Calculated properties

Within r2SCAN-L, F (space group C2/m) (remark: doubtful) is found to have a hole mass (harmonic mean over directions) of 4.050 m_e.
Co4CuSe8 (space group F-43m) (+2.4% uniaxial strain along [001], other dimensions held) was studied in DFT-r2SCAN, where its density of states within about 0.4 eV of the Fermi level equals 0.533 states/eV per atom, its energy relative to the unstrained cell equals 3.133 meV/atom and its uniaxial stress, positive in tension equals 2.333 GPa.
Within DFT-HSE06, rhombohedral cadmium mercury sulfide (CdHgS2) (space group R3m, No. 160) is found to have a computed smallest direct gap of 1.082 eV.
tetragonal MnFe intermetallic (space group P4/mmm, No. 123) was studied in MEAM (force field), where its volume equals 12.1 Å³ per atom.
Within DFT-r2SCAN, rhombohedral Al4NPSb2 (space group R3m, No. 160) is found to have a density of states within about 0.2 eV of the Fermi level of 0.095 states/eV per atom.
Within evGW@r2SCAN, α-elemental nitrogen (space group Pa-3, No. 205) (relaxed from Pa-3) is found to have a computed smallest direct gap of 15.26 eV. In experiments on N2 (Pa-3), the optical gap is 8.5 eV (film, 6 K, VUV absorption).
Within DFT-PBEsol, orthorhombic Hg4MgSeTe4 (space group Imm2, No. 44) is found to have a lowest optical phonon at the zone centre (negative if imaginary) of 19.19 cm⁻¹.
rhombohedral CdLaPd2 intermetallic (space group R-3m, No. 166) was studied in vdW-DF-cx (remark: doubtful: it includes the strain energy of another functional's geometry), where its formation energy equals -0.65 eV per atom.
GeIn4STe6 (space group P-3m1) was studied in OFR2 (remark: doubtful: it includes the strain energy of another functional's geometry), where its formation energy equals -0.30 eV per atom.
Within DFT-HSE06, trigonal TiSn2SSe5 (space group P3m1, No. 156) is found to have a computed smallest direct gap of 1.159 eV.
monoclinic Ta3W6Mo2 intermetallic (space group C2/m, No. 12) was studied in DFT-PBEsol, where its formation energy equals -0.09 eV per atom.
orthorhombic thallium indium fluoride (TlInF2) (space group Amm2, No. 38) was studied in DFT-HSE06, where its computed band gap equals 2.27 eV.
tetragonal tungsten chromium platinum nitride (WCr2PtN) (space group P4/mmm, No. 123) was studied in DFT-HSE06, where its density of states within about 0.4 eV of the Fermi level equals 0.498 states/eV per atom and its largest spin moment on one atom equals 2.522 μB.
rhombohedral cadmium lead fluoride (CdPbF6) (space group R-3, No. 148) was studied in DFT-PBEsol (remark: doubtful: the cell is unstable against strain in DFT), where its elastic constant C13 equals 37.40 GPa and its elastic constant C33 equals 99.13 GPa.
tetragonal In6GaBi intermetallic (space group P4/mmm, No. 123) ((100) biaxial strain, ε = +3%) was studied in DFT-PBEsol, where its volume equals 25.8 Å³ per atom.
Within DFT (LDA), SeS (space group P1) (+3% biaxial strain in the (001) plane, other dimensions held) is found to have a computed smallest direct gap of 1.997 eV.
Within DFT-PBEsol, SiSn (space group F-43m) is found to have a formation energy of 0.13 eV per atom.
Within DFT-r2SCAN, tetragonal Co3In2 intermetallic (space group P4/mmm, No. 123) is found to have a magnetic moment of 0.75 μB per atom.
tetragonal P3Cl14Br (space group I4/m, No. 87) (-3% [110] uniaxial strain, lateral dimensions fixed) was studied in DFT-HSE06, where its electron effective mass equals 0.68 electron masses.
FePd2Ni (space group P2/m) was studied in DFT-HSE06 (remark: doubtful: it includes the strain energy of another functional's geometry), where its formation energy equals -0.24 eV per atom.
Within SevenNet-0 (machine-learned potential), orthorhombic Cu2BeSiSe4 (space group Amm2, No. 38) is found to have a volume of 20.1 Å³ per atom.
tetragonal ruthenium silicide (RuSi2) (space group P4/mmm, No. 123) was studied in MACE-MPA-0 (machine-learned potential), where its formation energy equals -0.42 eV per atom. As measured, RuSi2 (phase not stated) has a formation enthalpy of -16 kcal/mol (298 K).
monoclinic MnPd2 intermetallic (space group C2/m, No. 12) was studied in AM05 (remark: doubtful: it includes the strain energy of another functional's geometry), where its formation energy equals -0.16 eV per atom.
Within WC, tetragonal LuGa2Al2 intermetallic (space group I4/mmm, No. 139) is found to have a density of states within about 0.2 eV of the Fermi level of 0.389 states/eV per atom.
Within r2SCAN+rVV10, trigonal MoV2Se2Te4 (space group P3m1, No. 156) is found to have a density of 6.421 g/cm³, a mean distance to the nearest neighbour of 2.647 Å, a lattice constant a of 3.493 Å, a lattice constant c of 21.20 Å and a mean distance from the V site to its 6 nearest neighbours of 2.682 Å.
Within r2SCAN+D4, monoclinic C2As2F12N2Te4 (space group P2_1/c, No. 14) (at a pressure of 3 GPa) (remark: doubtful) is found to have a hole mass (harmonic mean over directions) of 2.307 m_e.
Within DFT-PBEsol, stannite Cu2CdGeSe4 (space group I-42m) (-4.5% biaxial strain in the (100) plane, other dimensions held) is found to have a computed band gap of 0.00 eV. Experimentally, unstrained Cu2CdGeSe4 (α, stannite type, I-42m) has a band gap of 1.2 eV.
Within r2SCAN+D3(BJ), monoclinic Sn4S6TeSe (space group Pm, No. 6) is found to have a density of states within about 0.4 eV of the Fermi level of 0.259 states/eV per atom.
trigonal potassium iridium sulfide (KIrS2) (space group P-3m1, No. 164) was studied in DFT-HSE06, where its formation energy equals -0.88 eV per atom.
rhombohedral Co4NiCu3 intermetallic (space group R-3m, No. 166) (at a pressure of 5 GPa) was studied in PBEsol+DMFT, where its largest lasting moment of a d shell in the paramagnet equals 0.879 μB, its largest instantaneous moment of a d shell equals 1.607 μB and its mass enhancement of the quasiparticles equals 2.334.
Mg2SnHg2Se5 (space group R3m) was studied in DFT-PBEsol, where its density of states within about 0.2 eV of the Fermi level equals 0.153 states/eV per atom.
tetragonal Ge2Cd2STe3 (space group P4/mmm, No. 123) was studied in SevenNet-0 (machine-learned potential), where its lowest optical phonon at the zone centre (negative if imaginary) equals -93.86 cm⁻¹.